DFT results

compound	symmetry	system	experiment	method	remark	polycrystalline P-wave velocity [km s⁻¹]	speed of sound (shear waves, polycrystal) [km s⁻¹]	Debye temperature from elastic wave velocities [K]
MoW₃Rh₈	P-1	-	-	PBEsol	-	6.024	3.306	454.7
Sc₃TiO	Pm-3m	-	-	SevenNet-l3i5 (machine-learned potential)	not the ground state	6.247	3.164	403.6
Ti₇AlN₂	Fm-3m	-	-	MACE-MPA-0 (machine-learned potential)	-	7.540	4.223	577.6
Pd3CuO	Pm-3m	-	-	PET-OMat-S (machine-learned potential)	-	4.279	1.719	239.3
Ti6Ga2S	Fm-3m	-	-	HSE06	-	6.388	3.447	449.1
cubic nickel diphosphide	Pa-3	-	-	r2SCAN	-	7.871	4.806	665.4
Co2Pt2Ni3	C2/m	-	-	r2SCAN	-	5.101	2.653	384.5
RhCu7	Fm-3m	-	-	GFN1-xTB (tight binding)	-	3.810	1.728	242.2
RhNi₇	Fm-3m	-	-	PET-OMat-S (machine-learned potential)	-	5.884	3.172	470.0
Pd	Fm-3m	-	longitudinal speed of sound 4.68 km/s, transverse speed of sound 1932 m/s (polycrystal, 293 K), Debye temperature 274 K (compiled low-temperature limit)	SevenNet-l3i5 (machine-learned potential)	-	4.554	2.156	289.9
MnCuZn₆	Fm-3m	-	-	MACE-MPA-0 (machine-learned potential)	not the ground state	4.249	2.181	302.4
Cs₃RbBr₄	Im-3m	-	-	PET-MAD-S 1.6 (machine-learned potential)	-	2.514	1.514	146.5
Ca₃GeO₅	P-43m	-	-	rigid-ion Morse (force field)	-	5.990	2.521	345.4
PtNi	P2₁3	-	-	EAM (force field)	doubtful: the cell is unstable against strain in DFT	3.811	0.886	128.8
B1 zinc polonide	-	-	-	HSE06	-	3.005	1.506	169.9
Y₄P₃Bi	Pm-3m	-	-	r2SCAN	-	5.287	3.158	355.3
MgNbFe2	Fm-3m	-	-	PET-OMat-S (machine-learned potential)	doubtful: the cell is unstable against strain in DFT	5.715	3.133	434.2
LaAu	Pm-3m	-	-	PBEsol	-	3.019	1.279	146.1
Ti₃PbO	Pm-3m	-	-	SevenNet-0 (machine-learned potential)	-	5.563	2.421	329.2
Cs₂PdF₆	Fm-3m	-	-	PET-MAD-S 1.6 (machine-learned potential)	-	3.045	1.974	236.4
Ca₆Bi₂O	Fm-3m	-	-	PET-OMat-S (machine-learned potential)	-	3.544	2.054	223.5
Nb4Mn4Ni4Zn3Ga	P-43m	-	-	MACE-MPA-0 (machine-learned potential)	-	5.117	2.395	334.8
CoAu₇	Fm-3m	-	-	PET-OMat-S (machine-learned potential)	not the ground state	3.022	0.967	126.7
Pt7In	Fm-3m	-	-	PET-OMat-S (machine-learned potential)	-	3.748	1.510	201.8
NiAgF₄	Cmmm	-	-	PBEsol	-	4.557	1.764	254.9
U3As4	I-43d	-	-	PET-OMat-S (machine-learned potential)	-	3.857	2.133	253.0
Fe₂Pt₂PdMn₂Ni	C2/m	-	-	HSE06	doubtful: it relaxed to a cell whose proportions differ from the given one's by over 8%	4.294	1.969	270.8
V₆WSi	Pm-3	-	-	SevenNet-0 (machine-learned potential)	-	5.860	2.437	342.6
CrIrZn₄	C2/m	-	-	r2SCAN	not the ground state	4.931	2.751	380.3
Tl₃PoF	Pm-3m	-	-	LDA	-	2.534	1.286	142.8
NbWCr2	Fm-3m	-	-	MACE-MPA-0 (machine-learned potential)	-	6.002	2.561	353.9
Ru₃GaC	Pm-3m	using the Co₃GaC cell parameters	-	MACE-MPA-0 (machine-learned potential)	-	9.306	4.528	693.5